Relaxed structures from a DFT study of Co on Hf's site in HfO2 (P21/c)

They can include metastable forms and reference structures, such as a clean host or a free molecule. Learned potentials proposed many of the starting structures, and made any amorphous part.

A periodic cell (CoHf23O48, charge -5), relaxed in r2SCAN with forces of up to 0.14 eV/Å left:
72
Lattice="5.9776 -5.1817 -5.2301 5.9776 5.1817 -5.2301 3.3847 0 10.4407" pbc="T T T"
O 8.402 0.787 -7.011
Hf 10.257 -0.223 -6.774
Hf 7.309 -2.869 -6.352
Hf 7.278 2.398 -6.317
O 9.017 -1.738 -6.077
O 10.8 1.204 -5.28
O 6.123 3.807 -5.28
O 6.244 -1.269 -5.145
O 11.328 -1.308 -5.078
O 8.006 -3.448 -4.586
O 8.006 1.748 -4.422
Hf 9.769 2.822 -4.157
Hf 9.646 -2.447 -4.128
Hf 6.854 0.198 -3.734
Hf 11.974 0.218 -3.749
O 8.611 -0.807 -3.466
Co 7.593 -4.066 -2.95
O 5.291 1.274 -2.787
O 10.379 1.338 -2.719
O 5.015 -3.757 -2.606
O 5.804 -1.305 -2.553
O 10.873 -1.328 -2.48
O 5.629 3.688 -2.45
O 2.522 0.831 -1.885
O 7.575 0.822 -1.811
O 12.676 0.82 -1.82
Hf 4.234 -0.257 -1.581
Hf 9.323 -0.226 -1.542
Hf 14.463 -0.221 -1.536
O 7.256 -4.698 -1.199
Hf 6.454 -2.867 -1.149
Hf 6.417 2.375 -1.105
O 3.063 -1.78 -0.882
O 8.23 3.309 -0.884
O 8.158 -1.702 -0.781
O 4.862 1.227 -0.164
O 9.977 1.226 -0.127
O 10.476 -1.261 0.108
O 5.344 -1.246 0.057
O 7.181 1.72 0.804
O 12.28 1.713 0.778
O 7.111 -3.332 0.957
Hf 8.908 2.815 1.022
Hf 8.895 -2.391 1.063
Hf 6.018 0.183 1.493
Hf 11.128 0.216 1.519
O 2.724 -0.889 1.725
O 12.81 -0.87 1.749
O 7.738 4.325 1.748
O 7.783 -0.818 1.771
O 9.58 -3.893 2.401
O 4.599 1.329 2.446
O 9.538 1.355 2.468
O 5.038 -1.357 2.683
O 10.021 -1.368 2.689
O 10.06 3.853 2.657
O 6.802 0.864 3.417
Hf 3.163 -0.126 3.519
Hf 8.477 -0.247 3.688
Hf 5.563 -2.795 4.105
Hf 5.575 2.355 4.104
O 7.279 -1.717 4.371
O 7.213 3.496 4.383
O 8.974 -3.817 4.899
O 9.105 1.204 5.082
O 4.008 1.267 5.057
O 4.539 -1.308 5.343
O 6.34 1.712 5.989
Hf 8.113 -2.488 6.295
Hf 8.081 2.856 6.282
Hf 5.172 0.179 6.666
O 6.886 -0.908 6.96

A periodic cell (CoHf23O48, charge -4, atomic moments summing to 1.1 μB), relaxed in r2SCAN with forces of up to 0.15 eV/Å left:
72
Lattice="5.9776 -5.1817 -5.2301 5.9776 5.1817 -5.2301 3.3847 0 10.4407" pbc="T T T"
O 8.391 0.788 -7.016
Hf 10.239 -0.214 -6.797
Hf 7.306 -2.858 -6.336
Hf 7.273 2.393 -6.318
O 9.027 -1.728 -6.083
O 10.811 1.205 -5.283
O 6.128 3.805 -5.279
O 6.244 -1.272 -5.141
O 11.352 -1.285 -5.102
O 8.078 -3.398 -4.54
O 8.008 1.737 -4.419
Hf 9.745 -2.377 -4.184
Hf 9.754 2.816 -4.154
Hf 6.853 0.189 -3.736
Hf 11.983 0.231 -3.73
O 8.616 -0.831 -3.461
Co 7.526 -4.171 -3.01
O 5.296 1.275 -2.788
O 10.381 1.334 -2.716
O 4.998 -3.751 -2.592
O 5.8 -1.307 -2.545
O 10.884 -1.33 -2.506
O 5.638 3.702 -2.454
O 2.513 0.838 -1.869
O 7.581 0.809 -1.808
O 12.689 0.823 -1.812
Hf 4.221 -0.252 -1.58
Hf 9.322 -0.233 -1.543
Hf 14.475 -0.222 -1.531
O 7.371 -4.613 -1.23
Hf 6.4 -2.852 -1.131
Hf 6.418 2.359 -1.128
O 3.055 -1.772 -0.863
O 8.221 3.305 -0.88
O 8.165 -1.76 -0.833
O 4.872 1.237 -0.172
O 9.972 1.229 -0.125
O 10.461 -1.262 0.096
O 5.338 -1.246 0.066
O 7.164 1.731 0.808
O 12.271 1.72 0.783
O 7.099 -3.327 0.952
Hf 8.899 2.803 1.039
Hf 8.888 -2.398 1.056
Hf 6.006 0.193 1.496
Hf 11.118 0.213 1.516
O 12.807 -0.865 1.741
O 7.741 4.329 1.749
O 2.719 -0.893 1.778
O 7.775 -0.815 1.75
O 9.575 -3.89 2.405
O 4.533 1.342 2.442
O 9.523 1.348 2.47
O 5.027 -1.356 2.7
O 10.017 -1.374 2.695
O 10.063 3.845 2.651
O 6.775 0.857 3.407
Hf 3.234 -0.222 3.587
Hf 8.47 -0.247 3.682
Hf 5.573 -2.81 4.114
Hf 5.576 2.358 4.107
O 7.28 -1.72 4.376
O 7.216 3.494 4.377
O 9.004 -3.824 4.924
O 9.101 1.2 5.081
O 4.01 1.259 5.053
O 4.503 -1.281 5.316
O 6.335 1.715 5.989
Hf 8.108 -2.482 6.299
Hf 8.08 2.857 6.278
Hf 5.169 0.189 6.675
O 6.879 -0.903 6.967

A periodic cell (CoHf23O48, charge -3, atomic moments summing to 2 μB), relaxed in r2SCAN with forces of up to 0.24 eV/Å left:
72
Lattice="5.9776 -5.1817 -5.2301 5.9776 5.1817 -5.2301 3.3847 0 10.4407" pbc="T T T"
O 8.437 0.817 -7.022
Hf 10.243 -0.215 -6.798
Hf 7.313 -2.865 -6.283
Hf 7.279 2.401 -6.322
O 9.037 -1.737 -6.079
O 10.833 1.228 -5.314
O 6.154 3.836 -5.273
O 6.23 -1.258 -5.129
O 11.351 -1.264 -5.127
O 8.029 -3.377 -4.436
O 8.009 1.755 -4.408
Hf 9.718 -2.387 -4.186
Hf 9.75 2.83 -4.146
Hf 6.861 0.205 -3.728
Hf 11.974 0.223 -3.717
O 8.613 -0.822 -3.456
Co 7.067 -4.784 -3.312
O 5.297 1.297 -2.768
O 5.178 -3.807 -2.652
O 10.381 1.336 -2.723
O 5.822 -1.34 -2.533
O 10.89 -1.335 -2.511
O 5.723 3.755 -2.482
O 2.509 0.831 -1.837
O 7.582 0.817 -1.799
O 12.688 0.828 -1.811
Hf 4.225 -0.249 -1.571
Hf 9.325 -0.226 -1.542
Hf 14.474 -0.214 -1.542
O 7.558 -4.42 -1.373
Hf 6.409 -2.838 -1.096
Hf 6.411 2.361 -1.119
O 3.068 -1.768 -0.854
O 8.191 3.344 -0.873
O 8.175 -1.766 -0.849
O 4.862 1.236 -0.146
O 9.972 1.242 -0.125
O 5.362 -1.255 0.073
O 10.462 -1.252 0.105
O 7.154 1.74 0.814
O 12.274 1.728 0.795
O 7.107 -3.347 0.931
Hf 8.893 2.803 1.046
Hf 8.894 -2.395 1.069
Hf 5.991 0.205 1.511
Hf 11.121 0.214 1.524
O 7.759 -0.816 1.749
O 12.826 -0.864 1.759
O 2.726 -0.84 1.773
O 7.735 4.331 1.752
O 9.577 -3.886 2.421
O 4.428 1.334 2.48
O 9.534 1.344 2.474
O 10.065 3.838 2.642
O 5.018 -1.358 2.698
O 10.015 -1.367 2.712
O 6.747 0.868 3.396
Hf 3.276 -0.229 3.637
Hf 8.466 -0.238 3.679
Hf 5.577 -2.813 4.116
Hf 5.571 2.37 4.125
O 7.275 -1.711 4.383
O 7.231 3.493 4.386
O 8.994 -3.827 4.933
O 9.11 1.216 5.078
O 4.034 1.263 5.091
O 4.48 -1.258 5.291
O 6.351 1.72 6.001
Hf 8.102 -2.466 6.285
Hf 8.089 2.864 6.269
Hf 5.173 0.204 6.692
O 6.889 -0.896 6.98

A periodic cell (CoHf23O48, charge -2, atomic moments summing to 3 μB), relaxed in r2SCAN with forces of up to 0.23 eV/Å left:
72
Lattice="5.9776 -5.1817 -5.2301 5.9776 5.1817 -5.2301 3.3847 0 10.4407" pbc="T T T"
O 8.448 0.845 -7.029
Hf 10.223 -0.209 -6.784
Hf 7.314 -2.856 -6.285
Hf 7.288 2.389 -6.311
O 9.021 -1.722 -6.05
O 10.855 1.233 -5.333
O 6.195 3.902 -5.168
O 11.337 -1.271 -5.11
O 6.221 -1.247 -5.113
O 8.037 -3.439 -4.45
O 8.036 1.721 -4.43
Hf 9.707 -2.4 -4.172
Hf 9.753 2.823 -4.146
Hf 6.866 0.214 -3.718
Hf 11.97 0.207 -3.707
O 8.596 -0.855 -3.428
O 5.301 1.301 -2.758
O 5.213 -3.825 -2.678
O 10.4 1.339 -2.738
O 5.82 -1.343 -2.51
O 10.894 -1.33 -2.489
O 5.722 3.779 -2.48
O 7.64 -4.279 -1.784
O 2.515 0.848 -1.833
O 7.612 0.873 -1.821
O 12.714 0.866 -1.823
Hf 4.227 -0.246 -1.55
Hf 9.325 -0.221 -1.534
Hf 14.467 -0.21 -1.529
Hf 6.434 -2.852 -1.12
Hf 6.42 2.373 -1.105
O 3.053 -1.746 -0.828
O 8.153 -1.714 -0.807
O 8.144 3.458 -0.814
O 4.872 1.243 -0.146
O 9.972 1.253 -0.13
O 5.353 -1.259 0.103
O 10.464 -1.258 0.115
O 7.176 -3.462 0.811
O 7.18 1.711 0.793
O 12.28 1.719 0.794
Hf 8.898 -2.386 1.073
Hf 8.892 2.815 1.066
Hf 6.003 0.209 1.51
Hf 11.111 0.216 1.527
Co 0.929 0.165 1.564
O 2.649 -0.89 1.806
O 7.726 -0.875 1.795
O 12.814 -0.876 1.782
O 7.716 4.302 1.798
O 9.574 -3.879 2.442
O 4.452 1.329 2.469
O 9.535 1.337 2.476
O 10.02 -1.355 2.724
O 4.966 -1.339 2.719
O 10.046 3.839 2.69
O 6.762 0.88 3.395
Hf 3.315 -0.215 3.647
Hf 8.467 -0.235 3.694
Hf 5.578 -2.807 4.132
Hf 5.583 2.37 4.124
O 7.267 -1.698 4.414
O 7.272 3.483 4.408
O 9.028 -3.849 4.999
O 9.113 1.248 5.085
O 4.022 1.261 5.078
O 4.478 -1.257 5.318
O 6.338 1.713 6.002
Hf 8.081 -2.442 6.304
Hf 8.07 2.847 6.29
Hf 5.17 0.208 6.714
O 6.875 -0.898 7.011

A periodic cell (CoHf23O48, charge -5), relaxed in HSE06 with forces of up to 0.17 eV/Å left:
72
Lattice="5.9776 -5.1817 -5.2301 5.9776 5.1817 -5.2301 3.3847 0 10.4407" pbc="T T T"
O 8.401 0.785 -7.012
Hf 10.252 -0.223 -6.769
Hf 7.308 -2.868 -6.356
Hf 7.283 2.396 -6.321
O 9.017 -1.739 -6.068
O 10.804 1.203 -5.279
O 6.126 3.811 -5.281
O 6.244 -1.269 -5.146
O 11.322 -1.315 -5.075
O 8.009 -3.467 -4.596
O 8.007 1.752 -4.422
Hf 9.772 2.821 -4.157
Hf 9.632 -2.456 -4.119
Hf 6.856 0.196 -3.736
Hf 11.973 0.218 -3.749
O 8.615 -0.805 -3.464
Co 7.562 -4.082 -2.967
O 5.295 1.278 -2.786
O 10.381 1.341 -2.717
O 5.017 -3.757 -2.602
O 5.804 -1.305 -2.554
O 10.871 -1.331 -2.482
O 5.627 3.689 -2.452
O 2.523 0.834 -1.888
O 7.576 0.825 -1.815
O 12.677 0.822 -1.822
Hf 4.236 -0.254 -1.581
Hf 9.325 -0.224 -1.541
Hf 14.461 -0.218 -1.542
O 7.243 -4.711 -1.209
Hf 6.462 -2.865 -1.151
Hf 6.417 2.375 -1.102
O 3.063 -1.777 -0.878
O 8.233 3.312 -0.886
O 8.157 -1.695 -0.774
O 4.863 1.228 -0.159
O 9.98 1.228 -0.126
O 10.475 -1.261 0.106
O 5.341 -1.244 0.058
O 7.183 1.72 0.803
O 12.282 1.714 0.777
O 7.112 -3.334 0.953
Hf 8.91 2.813 1.023
Hf 8.895 -2.39 1.064
Hf 6.023 0.179 1.491
Hf 11.128 0.217 1.519
O 2.716 -0.893 1.734
O 7.738 4.322 1.745
O 12.811 -0.87 1.753
O 7.786 -0.818 1.776
O 9.583 -3.895 2.401
O 4.605 1.33 2.448
O 9.54 1.356 2.47
O 5.031 -1.353 2.684
O 10.021 -1.367 2.687
O 10.059 3.853 2.657
O 6.804 0.868 3.415
Hf 3.156 -0.113 3.518
Hf 8.481 -0.244 3.69
Hf 5.566 -2.794 4.105
Hf 5.58 2.358 4.108
O 7.28 -1.716 4.373
O 7.218 3.501 4.384
O 8.977 -3.82 4.898
O 9.11 1.209 5.084
O 4.008 1.267 5.057
O 4.535 -1.304 5.339
O 6.339 1.709 5.987
Hf 8.116 -2.488 6.294
Hf 8.078 2.855 6.28
Hf 5.176 0.178 6.668
O 6.888 -0.91 6.962

A periodic cell (CoHf23O48, charge -4, net moment 1 μB), relaxed in HSE06 with forces of up to 0.14 eV/Å left:
72
Lattice="5.9776 -5.1817 -5.2301 5.9776 5.1817 -5.2301 3.3847 0 10.4407" pbc="T T T"
O 8.389 0.783 -7.014
Hf 10.24 -0.212 -6.794
Hf 7.309 -2.863 -6.334
Hf 7.278 2.393 -6.317
O 9.027 -1.723 -6.084
O 10.81 1.206 -5.276
O 6.135 3.815 -5.278
O 6.248 -1.272 -5.142
O 11.352 -1.288 -5.108
O 8.113 -3.441 -4.573
O 8.008 1.744 -4.414
Hf 9.741 -2.379 -4.188
Hf 4.732 -2.48 -4.139
Hf 9.752 2.823 -4.147
Hf 6.856 0.19 -3.734
Hf 11.986 0.231 -3.732
O 8.618 -0.83 -3.464
Co 7.471 -4.208 -3.052
O 5.3 1.285 -2.785
O 10.385 1.338 -2.712
O 4.995 -3.745 -2.581
O 5.793 -1.298 -2.541
O 10.887 -1.33 -2.511
O 5.644 3.709 -2.462
O 2.516 0.843 -1.883
O 7.581 0.807 -1.808
O 12.69 0.822 -1.812
Hf 4.22 -0.248 -1.578
Hf 9.325 -0.232 -1.545
Hf 14.477 -0.221 -1.536
O 7.361 -4.638 -1.231
Hf 6.41 -2.85 -1.13
Hf 6.418 2.362 -1.131
O 3.055 -1.769 -0.855
O 8.232 3.292 -0.884
O 8.173 -1.763 -0.832
O 4.877 1.24 -0.169
O 9.976 1.227 -0.121
O 10.463 -1.261 0.092
O 5.331 -1.239 0.071
O 7.16 1.735 0.809
O 12.273 1.725 0.785
O 7.096 -3.319 0.958
Hf 8.899 2.799 1.043
Hf 8.887 -2.395 1.058
Hf 6.001 0.197 1.5
Hf 11.118 0.213 1.518
O 12.81 -0.862 1.741
O 7.774 -0.809 1.749
O 7.744 4.33 1.745
O 2.701 -0.891 1.796
O 9.576 -3.89 2.409
O 4.512 1.341 2.453
O 9.525 1.349 2.474
O 10.063 3.842 2.65
O 5.018 -1.354 2.702
O 10.015 -1.372 2.69
O 6.771 0.859 3.405
Hf 3.227 -0.224 3.605
Hf 8.472 -0.244 3.681
Hf 5.576 -2.811 4.116
Hf 5.574 2.361 4.108
O 7.283 -1.72 4.377
O 7.222 3.494 4.375
O 9.009 -3.828 4.929
O 9.107 1.203 5.082
O 4.007 1.257 5.059
O 4.494 -1.276 5.308
O 6.335 1.716 5.984
Hf 8.082 2.86 6.275
Hf 5.172 0.19 6.675
O 6.879 -0.905 6.967

A periodic cell (CoHf23O48, charge -1, net moment 4 μB), relaxed in HSE06 with forces of up to 0.20 eV/Å left:
72
Lattice="5.9776 -5.1817 -5.2301 5.9776 5.1817 -5.2301 3.3847 0 10.4407" pbc="T T T"
O 8.485 0.886 -7.039
Hf 10.212 -0.224 -6.773
Hf 7.287 -2.848 -6.296
Hf 7.292 2.407 -6.309
O 9.01 -1.727 -6.024
O 10.845 1.26 -5.36
O 11.319 -1.266 -5.116
O 6.211 -1.232 -5.112
O 6.223 3.966 -5.13
O 7.974 -3.479 -4.409
O 8.04 1.727 -4.424
Hf 9.7 -2.407 -4.15
Hf 9.755 2.811 -4.152
Hf 6.863 0.221 -3.707
Hf 11.975 0.206 -3.714
O 8.58 -0.867 -3.417
O 5.369 -3.899 -2.753
O 5.308 1.331 -2.737
O 10.401 1.333 -2.748
O 5.795 -1.35 -2.503
O 10.887 -1.338 -2.503
O 5.791 3.833 -2.496
O 7.656 -4.296 -1.772
O 2.513 0.866 -1.822
O 7.61 0.87 -1.811
O 12.708 0.874 -1.836
Hf 4.223 -0.226 -1.541
Hf 9.33 -0.213 -1.532
Hf 14.467 -0.19 -1.526
Hf 6.448 -2.826 -1.112
Hf 6.43 2.382 -1.095
O 3.05 -1.72 -0.8
O 8.16 -1.717 -0.808
O 8.159 3.458 -0.807
O 4.866 1.252 -0.125
O 9.983 1.261 -0.125
O 5.355 -1.257 0.108
O 10.465 -1.251 0.114
O 7.177 -3.463 0.799
O 7.182 1.718 0.794
O 12.294 1.714 0.786
Hf 8.899 -2.378 1.078
Hf 8.897 2.817 1.079
Hf 6.005 0.221 1.511
Hf 11.119 0.22 1.528
Co 1.007 0.161 1.681
O 2.562 -0.877 1.824
O 7.718 -0.876 1.806
O 12.819 -0.883 1.81
O 7.716 4.307 1.803
O 9.578 -3.865 2.444
O 4.437 1.322 2.483
O 9.549 1.339 2.486
O 4.906 -1.337 2.71
O 10.018 -1.342 2.727
O 10.041 3.85 2.702
O 6.756 0.89 3.391
Hf 3.357 -0.209 3.702
Hf 8.465 -0.216 3.697
Hf 5.579 -2.808 4.133
Hf 5.591 2.386 4.134
O 7.258 -1.683 4.423
O 7.286 3.497 4.423
O 9.012 -3.823 4.974
O 4.029 1.266 5.093
O 9.121 1.275 5.092
O 4.485 -1.249 5.329
O 6.35 1.721 6.006
Hf 8.083 -2.433 6.289
Hf 8.08 2.859 6.296
Hf 5.182 0.218 6.727
O 6.876 -0.898 7.027

A periodic cell (CoHf23O48, charge -4, net moment 1 μB), relaxed in DD-RSH-CAM with forces of up to 0.10 eV/Å left:
72
Lattice="5.9776 -5.1817 -5.2301 5.9776 5.1817 -5.2301 3.3847 0 10.4407" pbc="T T T"
O 8.407 0.821 -7.039
Hf 10.235 -0.201 -6.785
Hf 7.32 -2.853 -6.338
Hf 7.277 2.399 -6.315
O 9.013 -1.682 -6.06
O 10.804 1.218 -5.277
O 6.119 3.808 -5.269
O 6.242 -1.276 -5.131
O 11.342 -1.29 -5.099
O 8.165 -3.475 -4.62
O 8.017 1.727 -4.43
Hf 9.747 -2.381 -4.188
Hf 9.744 2.823 -4.141
Hf 6.859 0.187 -3.729
Hf 11.993 0.234 -3.738
O 8.603 -0.858 -3.439
Co 7.367 -4.429 -3.192
O 5.315 1.287 -2.792
O 10.397 1.337 -2.716
O 5.034 -3.771 -2.604
O 5.771 -1.286 -2.528
O 10.884 -1.314 -2.504
O 5.637 3.716 -2.455
O 2.534 0.873 -1.912
O 7.596 0.825 -1.823
O 12.702 0.848 -1.828
Hf 4.218 -0.238 -1.571
Hf 9.328 -0.229 -1.544
Hf 14.47 -0.216 -1.531
O 7.329 -4.635 -1.242
Hf 6.409 -2.849 -1.125
Hf 6.431 2.37 -1.127
O 8.17 -1.759 -0.829
O 3.039 -1.742 -0.829
O 8.221 3.318 -0.848
O 4.899 1.249 -0.179
O 9.991 1.232 -0.124
O 10.452 -1.262 0.096
O 5.314 -1.239 0.084
O 7.176 1.718 0.799
O 12.289 1.709 0.765
O 7.112 -3.334 0.937
Hf 8.899 2.802 1.048
Hf 8.887 -2.391 1.057
Hf 6.008 0.199 1.5
Hf 11.125 0.216 1.515
O 2.65 -0.917 1.824
O 12.803 -0.875 1.76
O 7.765 -0.828 1.769
O 7.738 4.32 1.769
O 9.586 -3.881 2.411
O 4.545 1.354 2.438
O 9.537 1.349 2.471
O 10.011 -1.357 2.694
O 4.991 -1.344 2.707
O 10.05 3.854 2.666
O 6.783 0.869 3.396
Hf 3.222 -0.201 3.614
Hf 8.471 -0.238 3.683
Hf 5.574 -2.801 4.117
Hf 5.58 2.368 4.102
O 7.284 -1.709 4.394
O 7.214 3.509 4.391
O 9.043 -3.83 4.944
O 9.121 1.202 5.078
O 4.017 1.264 5.056
O 4.5 -1.282 5.334
O 6.344 1.704 5.963
Hf 8.111 -2.473 6.303
Hf 8.071 2.854 6.283
Hf 5.175 0.191 6.679
O 6.868 -0.919 6.989

A periodic cell (CoHf23O48, charge -5), relaxed in DD-RSH-CAM:
72
Lattice="5.9776 -5.1817 -5.2301 5.9776 5.1817 -5.2301 3.3847 0 10.4407" pbc="T T T"
O 8.414 0.808 -7.026
Hf 10.25 -0.218 -6.76
Hf 7.316 -2.864 -6.367
Hf 7.283 2.403 -6.318
O 9.002 -1.712 -6.046
O 10.81 1.207 -5.277
O 6.108 3.802 -5.283
O 6.236 -1.271 -5.139
O 11.313 -1.32 -5.064
O 8.046 -3.511 -4.648
O 8.014 1.745 -4.436
Hf 9.767 2.824 -4.151
Hf 9.623 -2.462 -4.107
Hf 11.974 0.215 -3.757
Hf 6.86 0.198 -3.733
O 8.613 -0.806 -3.452
Co 7.51 -4.136 -3.032
O 5.304 1.271 -2.791
O 10.395 1.342 -2.721
O 5.048 -3.765 -2.611
O 5.799 -1.299 -2.546
O 10.859 -1.327 -2.47
O 5.601 3.677 -2.44
O 2.541 0.854 -1.921
O 7.588 0.844 -1.831
O 12.687 0.842 -1.844
Hf 4.238 -0.252 -1.578
Hf 9.323 -0.215 -1.54
Hf 14.456 -0.214 -1.54
O 7.207 -4.746 -1.234
Hf 6.484 -2.87 -1.163
Hf 6.42 2.382 -1.096
O 3.048 -1.751 -0.852
O 8.227 3.325 -0.855
O 8.141 -1.664 -0.75
O 4.882 1.224 -0.166
O 9.995 1.234 -0.131
O 5.327 -1.252 0.067
O 10.465 -1.26 0.112
O 7.196 1.699 0.793
O 12.294 1.703 0.761
O 7.139 -3.362 0.916
Hf 8.909 2.812 1.026
Hf 8.896 -2.382 1.066
Hf 6.025 0.175 1.491
Hf 11.135 0.218 1.519
O 2.695 -0.907 1.786
O 12.803 -0.879 1.769
O 7.772 -0.84 1.801
O 7.73 4.308 1.767
O 9.598 -3.891 2.395
O 4.611 1.324 2.441
O 9.553 1.352 2.467
O 10.014 -1.356 2.69
O 5.023 -1.349 2.687
O 10.05 3.861 2.661
O 6.812 0.883 3.404
Hf 3.146 -0.103 3.537
Hf 8.477 -0.239 3.694
Hf 5.572 -2.785 4.104
Hf 5.582 2.363 4.102
O 7.278 -1.702 4.393
O 7.202 3.519 4.402
O 8.993 -3.811 4.891
O 4.01 1.277 5.048
O 9.124 1.209 5.082
O 4.527 -1.303 5.343
O 6.345 1.7 5.967
Hf 8.118 -2.489 6.296
Hf 8.072 2.853 6.286
Hf 5.181 0.175 6.665
O 6.882 -0.925 6.979

A periodic cell (CoHf23O48, charge -5, net moment 2 μB), relaxed in DD-RSH-CAM with forces of up to 0.17 eV/Å left:
72
Lattice="5.9776 -5.1817 -5.2301 5.9776 5.1817 -5.2301 3.3847 0 10.4407" pbc="T T T"
O 8.465 0.877 -7.071
Hf 10.252 -0.207 -6.768
Hf 7.338 -2.866 -6.363
Hf 7.296 2.416 -6.306
O 8.991 -1.648 -6.077
O 10.777 1.264 -5.316
O 6.116 3.829 -5.242
O 6.231 -1.261 -5.138
O 11.275 -1.315 -5.091
O 8.142 -3.488 -4.686
O 8.02 1.735 -4.429
Hf 9.698 -2.409 -4.173
Hf 9.784 2.843 -4.123
Hf 12.1 0.251 -3.864
Hf 6.87 0.191 -3.734
O 8.593 -0.851 -3.442
Co 7.126 -4.604 -3.335
O 5.316 1.273 -2.797
O 5.186 -3.828 -2.665
O 10.388 1.334 -2.731
O 10.874 -1.351 -2.505
O 5.815 -1.35 -2.547
O 5.664 3.715 -2.451
O 12.708 0.839 -1.875
O 2.56 0.861 -1.941
O 7.594 0.819 -1.822
Hf 4.25 -0.263 -1.579
Hf 9.359 -0.221 -1.569
Hf 14.446 -0.218 -1.533
Hf 6.531 -2.948 -1.135
Hf 6.441 2.364 -1.106
O 8.243 3.299 -0.871
O 3.035 -1.715 -0.823
O 8.187 -1.724 -0.795
O 7.147 -4.823 -0.599
O 4.893 1.246 -0.179
O 10.009 1.223 -0.132
O 10.477 -1.258 0.102
O 5.317 -1.214 0.062
O 12.333 1.678 0.728
O 7.169 1.735 0.799
O 7.053 -3.137 1.047
Hf 8.924 2.795 1.028
Hf 8.89 -2.34 1.088
Hf 5.981 0.189 1.506
Hf 11.149 0.234 1.504
O 2.677 -0.887 1.817
O 12.815 -0.885 1.771
O 7.808 -0.733 1.759
O 7.772 4.294 1.786
O 9.6 -3.871 2.397
O 4.482 1.32 2.449
O 9.572 1.366 2.468
O 5.061 -1.364 2.655
O 10.018 -1.329 2.695
O 10.06 3.87 2.693
O 6.773 0.895 3.389
Hf 2.919 -0.016 3.608
Hf 8.467 -0.215 3.677
Hf 5.571 -2.787 4.066
Hf 5.549 2.357 4.096
O 7.293 -1.697 4.373
O 7.21 3.5 4.406
O 9.027 -3.82 4.908
O 9.125 1.222 5.067
O 3.985 1.265 5.061
O 4.558 -1.347 5.38
O 6.339 1.685 5.953
Hf 8.122 -2.474 6.275
Hf 8.065 2.845 6.278
Hf 5.173 0.17 6.668
O 6.891 -0.941 6.985

A periodic cell (CoHf23O48, charge -1, net moment 4 μB), relaxed in DD-RSH-CAM with forces of up to 0.22 eV/Å left:
72
Lattice="5.9776 -5.1817 -5.2301 5.9776 5.1817 -5.2301 3.3847 0 10.4407" pbc="T T T"
O 8.497 0.902 -7.053
Hf 10.208 -0.222 -6.768
Hf 7.291 -2.849 -6.3
Hf 7.296 2.41 -6.31
O 9.001 -1.712 -6.009
O 10.86 1.261 -5.37
O 11.307 -1.271 -5.114
O 6.2 -1.228 -5.107
O 6.205 3.981 -5.12
O 7.978 -3.495 -4.43
O 8.046 1.716 -4.439
Hf 9.687 -2.414 -4.152
Hf 9.748 2.816 -4.147
Hf 6.867 0.221 -3.706
Hf 11.976 0.202 -3.715
O 8.568 -0.883 -3.402
O 5.389 -3.912 -2.78
O 10.407 1.331 -2.758
O 5.32 1.336 -2.742
O 5.785 -1.352 -2.498
O 10.874 -1.334 -2.496
O 5.793 3.84 -2.491
O 12.713 0.885 -1.855
O 7.669 -4.291 -1.784
O 2.525 0.878 -1.839
O 7.618 0.883 -1.827
Hf 4.222 -0.229 -1.541
Hf 9.326 -0.212 -1.534
Hf 14.46 -0.184 -1.528
Hf 6.457 -2.828 -1.114
Hf 6.434 2.38 -1.088
O 3.04 -1.705 -0.785
O 8.152 -1.707 -0.792
O 8.151 3.471 -0.789
O 4.875 1.25 -0.129
O 9.995 1.263 -0.134
O 5.344 -1.262 0.116
O 10.455 -1.252 0.122
O 7.184 -3.476 0.785
O 7.192 1.702 0.779
O 12.305 1.698 0.771
Hf 8.896 -2.381 1.079
Hf 8.894 2.814 1.081
Hf 6.01 0.217 1.511
Hf 11.121 0.22 1.526
Co 0.997 0.136 1.725
O 2.565 -0.888 1.844
O 7.71 -0.891 1.824
O 12.813 -0.896 1.83
O 7.705 4.291 1.82
O 9.592 -3.869 2.43
O 4.448 1.315 2.479
O 9.564 1.335 2.481
O 4.903 -1.337 2.721
O 10.01 -1.341 2.731
O 10.027 3.851 2.71
O 6.767 0.909 3.374
Hf 3.363 -0.212 3.707
Hf 8.462 -0.214 3.698
Hf 5.586 -2.807 4.132
Hf 5.592 2.39 4.129
O 7.243 -1.659 4.442
O 7.271 3.514 4.441
O 9.001 -3.794 4.942
O 4.041 1.268 5.084
O 9.131 1.285 5.086
O 4.476 -1.253 5.339
O 6.36 1.708 5.986
Hf 8.08 -2.431 6.282
Hf 8.073 2.859 6.291
Hf 5.187 0.217 6.726
O 6.868 -0.908 7.042
